First-principles data

Formula; Symmetry; System; Method; Remark; Result; observed
A-type lanthanum oxide(0001) surface; -; film thickness 18.1 Å; r2SCAN; doubtful: it includes the strain energy of another functional's geometry; specific surface energy 0.8 J/m2; -
cubic AlN (aluminum nitride); F-43m, #216; (1 1 0) surface, film thickness 13.9 Å; r2SCAN; -; calculated band-gap energy 3.2 eV; bulk AlN (zincblende, F-43m): band gap 5.4 eV (298 K)
tetragonal KMnBi; P4/nmm, #129; neutral bismuth antisite on the manganese site, 24-atom supercell, elemental reference states; optB88-vdW; doubtful: it includes the strain energy of another functional's geometry; ΔE_f 0.5 eV; -
rhombohedral AuCrS2(11-20) surface; R-3m, #166; film thickness 7.1 Å; LDA; doubtful: it includes the strain energy of another functional's geometry; specific surface energy 0.8 J/m2; -
tetragonal ordered Sn0.75Si0.25; P-4m2, #115; -; PBE; -; "highest Gamma-point phonon wavenumber of the calculated cell 301.7 1/cm; enthalpy of mixing ΔH_mix with respect to pure Fd-3m silicon and Fd-3m tin 111.4 meV/atom"; -
PtZn2; Fm-3m; Au substituting for Pt, 1 in 8; PBE; -; electronic density of states near the Fermi level (within about 0.4 eV) 0.325 states/eV per atom; -
orthorhombic NbWMoSi6; Fmm2, #42; neutral missing silicon atom (next to 1 Mo, 3 Nb, 5 Si and 1 W), supercell of 27 atoms; PBE; -; electronic density of states near the Fermi level (within about 0.4 eV) 0.379 states/eV per atom; -
monoclinic ordered Ge0.4Si0.6(1 1 0) surface; C2/m, #12; 7.7 Å film with H-terminated surfaces; HSE06; -; valence band maximum below the vacuum level 5.3 eV; -
cubic NiSi2 (nickel disilicide); Fm-3m, #225; neutral missing silicon atom, 24-atom host supercell, Si-rich regime; PBE; -; ΔE_f 0.8 eV; -
rocksalt lithium chloride(0 0 1) surface; -; film thickness 7.6 Å; PBE+D3(BJ); -; E_vac − E_CBM 0.5 eV; -
orthorhombic Cd3SSeTe(1 0 0) surface; Imm2, #44; film thickness 8.9 Å; PBE; -; calculated smallest direct gap 1.159 eV; -
monoclinic MnFe2Ni3; P2/m, #10; -; PET-OMat-S (machine-learned potential); -; compression modulus 119 GPa; -
tetragonal CrCo(1 1 0) surface; P4/mmm, #123; film thickness 6.9 Å; PBE; doubtful: it includes the strain energy of another functional's geometry; specific surface energy 3.3 J/m2; -
B2 CoFe(1 1 0) surface; -; film thickness 6.0 Å; r2SCAN; -; "electronic density of states near the Fermi level (within about 0.2 eV) 0.601 states/eV per atom; spin polarisation in the vicinity of the Fermi level -51.62 %; maximum site-projected spin moment 3.066 μ_B"; -
rhombohedral Hf8C5; R-3m, #166; nitrogen replacing carbon (site 3 of 3), on 1 of 10 sublattice sites; PBEsol; -; electronic density of states near the Fermi level (within about 0.4 eV) 0.367 states/eV per atom; -
rutile (titanium dioxide); -; (1 0 0) surface, film thickness 9.2 Å; PBEsol; -; E_vac − E_CBM 5.3 eV; TiO2 (rutile, P42/mnm): electron affinity 3.9 eV (approximate)
Ta2W2CN3; P3m1; (11-20) surface, 7.3 Å film; PBEsol; -; specific surface energy 3.1 J/m2; -
6H-zinc sulfide; -; -; revPBE+D3; -; mean atomic volume 20 A^3/atom; ZnS (16-layer polytype, P63mc): volume 19.78 Å³/atom (diffraction)
monoclinic MgSiO3 (magnesium metasilicate); C2/m, #12; -; AM05; doubtful: it includes the strain energy of another functional's geometry; ΔE_f -2.7 eV atom⁻¹; MgSiO3 (Pbca): formation enthalpy -1546 kJ/mol (298 K)
Al2O3 (alumina); -; (0001)-cut slab, ~9 Å thick, outermost Al replaced by In; AM05; -; valence band maximum below the vacuum level 4.5 eV; -
GeBi2Te4; -; neutral tellurium antisite on the bismuth site in a sheet, +1% in-plane biaxial strain, 28-atom supercell; r2SCAN; doubtful; "net μ_spin per cell 0.939 μ_B; maximum site-projected spin moment 0.282 μ_B"; -
orthorhombic K2AgBi; Cmcm, #63; -; PBE; -; compression modulus 16 GPa; -
monoclinic In2GeSiO7; Cm, #8; nitrogen replacing oxygen (site 1 of 5), on 1 of 21 sublattice sites; r2SCAN; doubtful; maximum site-projected spin moment 0.618 μ_B; -
monoclinic As2Se3 (arsenic triselenide); C2/m, #12; atomically thin sheet, 4 monolayers; rev-vdW-DF2; -; calculated band-gap energy 0.6 eV; bulk As2Se3 (amorphous): optical gap 1.76 eV (Tauc plot)
rhombohedral Cd2Mn3Te5; R3m, #160; -; PBEsol; not the ground state; mean atomic volume 32 A^3/atom; -
CeCu2SiGe; I4mm; -; PBE+D3; -; maximum site-projected spin moment 0.288 μ_B; -
monoclinic TiMoGe2Si2(1 0 0) surface; C2, #5; film thickness 6.3 Å; PBE; -; "average nearest-neighbor distance 2.559 angstrom; film thickness measured between the outermost atomic centers 4.684 angstrom; shortest interatomic distance 2.509 angstrom"; -
rhombohedral ScTaPd2Sn2(11-20) surface; R3m, #160; film thickness 4.5 Å; PBE; -; "average nearest-neighbor distance 2.629 angstrom; film thickness measured between the outermost atomic centers 2.566 angstrom; shortest interatomic distance 2.551 angstrom"; -
trigonal ScYAl2N4; P3m1, #156; -; PET-OMAD-S+D3(BJ) (machine-learned potential); -; mean atomic volume 13 A^3/atom; -
IrSnO4; Cmmm; (100) surface, 13.3 Å film; PBE; -; "average nearest-neighbor distance 2.000 angstrom; film thickness measured between the outermost atomic centers 12.65 angstrom; shortest interatomic distance 1.952 angstrom"; -
orthorhombic ordered Sn0.5Ge0.5O2(0 1 0) surface; Cmmm, #65; film thickness 13.3 Å; PBE; -; valence band maximum below the vacuum level 7.4 eV; -
monoclinic CrNbS2Se2; P2/m, #10; -; rev-vdW-DF2; -; ΔE_f -0.8 eV atom⁻¹; -